Within DFT (r2SCAN), Bi5Cs4Li2Pr4 in P-3m1 (remark: 4f moments left out) is found to have a largest atomic moment of 0.06 μB, a magnetisation of 0.01 T, a size of the spin polarisation at Fermi level of 26 % and a lead of parallel spins over the best other order of 17 meV per magnetic atom. MnGaN2 in Pna21 was studied in DFT (r2SCAN), where its largest atomic moment equals 3.13 μB, its magnetisation equals 0.00 T and its lead of parallel spins over the best other order equals -27 meV per magnetic atom. H8Na6V in Fm-3m was studied in DFT (r2SCAN), where its largest atomic moment equals 1.84 μB, its magnetisation equals 0.00 T and its lead of parallel spins over the best other order equals -5 meV per magnetic atom. Cs3I5Mn in I4/mcm was studied in r²SCAN+rVV10 (remark: the magnetic order is undecided), where its largest atomic moment equals 4.40 μB, its magnetisation equals 0.00 T and its lead of parallel spins over the best other order equals 0.0 meV per magnetic atom. Within r²SCAN+U, AgF4MoO2 in P1 is found to have a largest atomic moment of 0.53 μB, a magnetisation of 0.00 T and a lead of parallel spins over the best other order of -12 meV per magnetic atom. Within DFT (r2SCAN), Ba2Bi2MnO6 in Imm2 is found to have a largest atomic moment of 3.42 μB, a magnetisation of 0.00 T, a size of the spin polarisation at Fermi level of 0.0 % and a lead of parallel spins over the best other order of -12 meV per magnetic atom. Mn2Sb2Yb in P-3m1 was studied in DFT (r2SCAN), where its largest atomic moment equals 4.21 μB, its magnetisation equals 0.00 T, its size of the spin polarisation at Fermi level equals 0.0 % and its lead of parallel spins over the best other order equals -218 meV per magnetic atom. As measured, it has an ordered moment of 3.6 μB (trigonal CaAl2Si2-type, for Mn, neutron diffraction). Within r²SCAN+rVV10, Br2Cl3CuRb in C2/c is found to have a largest atomic moment of 0.57 μB, a magnetisation of 0.00 T and a lead of parallel spins over the best other order of -2 meV per magnetic atom. Se3SiTi in P-1 was studied in r²SCAN+rVV10, where its largest atomic moment equals 0.73 μB, its magnetisation equals 0.00 T and its lead of parallel spins over the best other order equals -30 meV per magnetic atom. Fe2P2O7 in P-1 was studied in r²SCAN+U, where its largest atomic moment equals 3.43 μB, its magnetisation equals 0.00 T and its lead of parallel spins over the best other order equals -1 meV per magnetic atom. NiO3Pt in R-3 was studied in DFT-PBE, where its largest atomic moment equals 1.43 μB, its magnetisation equals 0.00 T and its lead of parallel spins over the best other order equals -26 meV per magnetic atom. Within r²SCAN+rVV10, BrClGd in P63mc is found to have a largest atomic moment of 7.30 μB, a magnetisation of 0.00 T and a lead of parallel spins over the best other order of -1.4 meV per magnetic atom. CsMnGeTe4 in I222 was studied in DFT-PBE, where its largest atomic moment equals 3.57 μB, its magnetisation equals 0.00 T and its lead of parallel spins over the best other order equals -65 meV per magnetic atom. WMoF6 in R-3 was studied in r²SCAN+U, where its largest atomic moment equals 1.74 μB, its magnetisation equals 0.00 T and its lead of parallel spins over the best other order equals -12 meV per magnetic atom. CoMnF6 in P312 was studied in r²SCAN+U, where its largest atomic moment equals 2.63 μB, its magnetisation equals 0.78 T and its lead of parallel spins over the best other order equals 5 meV per magnetic atom. Within r²SCAN+U, Mg2NiMnO4 in Cc is found to have a largest atomic moment of 4.18 μB, a magnetisation of 0.00 T and a lead of parallel spins over the best other order of -61 meV per magnetic atom.